## zinc germanium dinitride (ZnGeN2) (#160)
SevenNet-0+D3(BJ) (machine-learned potential) results
volume: 11.7 Å³/atom
measured: ZnGeN2 (Pna21): volume 11.40 Å³/atom (diffraction)

## aluminum orthoarsenate (AlAsO4) (#82), (001) biaxial strain, ε = +0.8%
PBEsol results
electron effective mass: 0.59 m_e

## AlSc2N3 (#12)
PET-OMat-S (machine-learned potential) results
remark: without LO-TO splitting
highest zone-center phonon: 706 cm-1

## Ag4Cu5Sn2Sb (Cm), -4.5% biaxial strain in the (001) plane
PBEsol results
volume: 15.7 Å³/atom

## Ti4VCN4 (R3m), +0.75% biaxial strain in the (0001) plane
GFN1-xTB (tight binding) results
volume: 8.9 Å³/atom

## Ta2LuY5O14 (#12), constrained to the LaY5Ta2O14 lattice
PBEsol results
remark: doubtful
electron effective mass: 1.76 m_e

## NiCoRuSi6 (#156)
optB88-vdW results
density of states within about 0.2 eV of the Fermi level: 0.362 states/eV per atom

## FePdNi (Imm2), -1% uniaxial strain along [010]
LDA results
calculated band gap: 0.00 eV